Computed values

NbHf3O8 [Pmm2] by SevenNet-0 (machine-learned potential) -> volume per atom 11.2 Å3/atom
ZrSiTe [P4/nmm] by MACE-MPA-0 (machine-learned potential) -> volume per atom 23.8 Å3/atom; vs lab value: volume = 21.66 Å³/atom (295 K, diffraction)
Ga5P2As3 [R3m] by GFN1-xTB (tight binding) -> volume per atom 23.3 Å3/atom
Ti5Ge3 [P6_3/mcm], under biaxial strain of +1% in the (0001) plane by MACE-MPA-0 (machine-learned potential) -> volume per atom 16.5 Å3/atom; vs lab value: unstrained Ti5Ge3 (P63/mcm): volume = 16.06 Å³/atom (diffraction)
SnSc2SrO6 [R32], 12 GPa by PET-MAD-S 1.6 (machine-learned potential) -> volume per atom 11.9 Å3/atom
chalcopyrite GaCuS2 by PW91 -> volume per atom 19.4 Å3/atom; vs lab value: volume = 18.72 Å³/atom (diffraction)
Mo2Ti2CN3 [P3m1], -1.5% [0001] uniaxial strain by PBE -> volume per atom 10.0 Å3/atom
Sn2Ge3SiN8 [Cm], -1.2% [001] uniaxial strain by PET-OMAD-S (machine-learned potential) -> volume per atom 10.7 Å3/atom